Q: What does DFT-r2SCAN give for BaSr3Sn4O12 (P4/mmm)?
A: The ε(0) is 33.4.

Task: estimate the DFT-PBEsol result for Bi1 La1 O4 (C2/c) (remark: doubtful).
Answer: ε(0) 18.0

Task: estimate the DFT-r2SCAN result for Cs1 H5 K4 (C2/m) ((001)-plane biaxial strain: -1.5%).
Answer: ε(0) 8.3

Task: estimate the r²SCAN+D3(BJ) result for CsRb2MgBr5 (Immm) (+1.5% biaxial strain in the (100) plane).
Answer: ε(0) 6.5

Q: What does DFT-PBEsol give for Cl1 Cs5 F4 (C2/m)?
A: The ε(0) is 12.9.

Q: What does DFT-r2SCAN give for Al2SnSe (I-42d) (+3% biaxial strain in the (110) plane) (remark: doubtful)?
A: The ε(0) is 15.0.

Task: estimate the DFT-PBEsol result for Br1 Cl1 O2 Y2 (P4mm).
Answer: ε(0) 15.0

Task: estimate the DFT-r2SCAN result for SrO2 (Pa-3).
Answer: ε(0) 12.2

Q: What does DFT-r2SCAN give for Ba1 Cu2 F2 S2 Sr1 (P4mm) ([110]–[001] shear strain: +1.2%)?
A: The ε(0) is 13.0.

Q: What does DFT-PBEsol give for CaF2 (Fm-3m) (-2% uniaxial strain along [110])?
A: The ε(0) is 7.9.
Experiment gives unstrained CaF2 (fluorite, Fm-3m) a static permittivity of 6.81.

Task: estimate the DFT-PBEsol result for Cl6 K2 Pb1 Sn1 (R3).
Answer: ε(0) 24.8

Task: estimate the DFT-PBEsol result for Ca1 Cd2 P2 (P-3m1) (remark: doubtful).
Answer: ε(0) 22.6

Q: What does DFT-r2SCAN give for zircon-type YVO4 (-4.5% biaxial strain parallel to (001), zero out-of-plane strain)?
A: The ε(0) is 10.2.
When unstrained YVO4 (I41/amd) is measured, the static permittivity is 11.03 (polycrystal, microwave TE01δ resonator).

Task: estimate the DFT-PBEsol result for orthorhombic ZrMo2O8 (+1% [010] uniaxial strain).
Answer: ε(0) 12.3

Task: estimate the DFT-r2SCAN result for B1 C1 Na1 (P63/mmc) ((0001)-plane biaxial strain: +1.5%).
Answer: ε(0) 11.0

Q: What does DFT-r2SCAN give for Al2 Ca3 O6 (I4/mmm)?
A: The ε(0) is 15.5.
As measured, Al2 Ca3 O6 (Pa-3) has a static permittivity of 14.5 (ceramic, microwave frequency, sintered at 1425 C).

Q: What does DFT-PBEsol give for Be2 P2 Sr1 (I4/mmm) (remark: doubtful)?
A: The ε(0) is 26.2.

Task: estimate the DFT-r2SCAN result for Ca3 F8 Pb1 (Pm-3m) ((001)-plane biaxial strain: +1.6%).
Answer: ε(0) 11.0

Q: What does DFT-PBEsol give for Al1 In1 Se3 (Cc) (remark: doubtful)?
A: The ε(0) is 11.3.

Task: estimate the DFT-PBEsol result for Cd3 Mg1 Se1 Te3 (Pm) (remark: doubtful).
Answer: ε(0) 10.4

Q: What does DFT-PBEsol give for Cd2MgS2Te (Imm2) (remark: doubtful)?
A: The ε(0) is 9.5.

Task: estimate the DFT-PBEsol result for BaSr2CaO4 (Cmmm) (-0.8% biaxial strain in the (001) plane).
Answer: ε(0) 24.1

Q: What does DFT-PBEsol give for Mg4 S5 Zn1 (R-3m)?
A: The ε(0) is 20.6.

Task: estimate the DFT-PBEsol result for Be1 Mg1 S4 Zn2 (P-42m) ((100)-plane biaxial strain: -1.5%).
Answer: ε(0) 8.2